At the Boltzmann equation in r2SCAN level, PtSiS in Pbca shows a coherence fraction κC/(κP + κC) at 300 K from r2SCAN BTE calculations of 0.0 %, an isotropic average of the lattice thermal conductivity at 300 K at the r2SCAN level of 29.3 W/m-K, a ratio of maximum to minimum directional lattice thermal conductivity at 300 K from the Boltzmann transport equation with the r2SCAN functional of 2.06, a worst-direction phonon thermal conductivity kph at 300 K (Boltzmann transport, r2SCAN) of 18.13 W/m-K and a mean fractional phonon linewidth at T = 300 K from r²SCAN Boltzmann transport calculations of 0.3 %.

At the r2SCAN, of the electrons alone, at long wavelengths level, Sr2SiS4 in P21 shows a refraction index of 2.084 and an optical birefringence of 0.010.

At the r2SCAN meta-GGA level, NbAgO3 in Pnma, #62 shows a calculated energy band gap of 1.98 eV. In the lab, NbAgO3 (perovskite) shows a band gap of 2.8 eV.

According to r2SCAN meta-GGA, PaO in Fm-3m, #225 has an enthalpy of formation of -2.57 eV atom⁻¹.

At the r2SCAN+rVV10 level, ThGeSe in I4/mmm (wavelength: 633, thickness: 10) shows a chroma in the L*a*b* color space of 6, a planar-surface αs of 54 %, a visible light transmission (VLT) at 10 nm film thickness of 42 %, a width of the spectral range with hyperbolic behavior of 0.88 eV and a reflectance difference between polarizations at 633 nm of 14 points.

According to HSE06 hybrid DFT, HgCsI2Br in Pmm2, #25 has a calculated smallest valence-to-conduction band separation at the same k-point of 2.51 eV.

At the r2SCAN+rVV10 level, NaSbS2 in Cc, #9 shows a V/N of 24.5 Å³ per atom. Experiment gives NaSbS2 (P-1) a volume of 23.95 Å³/atom (diffraction).

According to r2SCAN meta-GGA, Cs4BaI6 in I4/mmm has an ε∞ (r2SCAN) of 3.35.